PBE gives triclinic SiGeSeS3 in #1 a volume of 25 Å³/atom.
PBEsol predicts that orthorhombic HfSn3O8 in #47 ((010) in-plane biaxial strain of +4.5%) has a volume of 13 Å³/atom.
r2SCAN predicts that wurtzite BP has a volume of 12 Å³/atom. In the lab, BP (F-43m) shows a volume of 11.77 Å³/atom (diffraction).
MACE-MPA-0 (machine-learned potential) predicts that TiO2-II (-1% [001] uniaxial strain) has a volume of 11 Å³/atom. When unstrained TiO2 (P42/mnm) is measured, the volume is 10.41 Å³/atom (diffraction).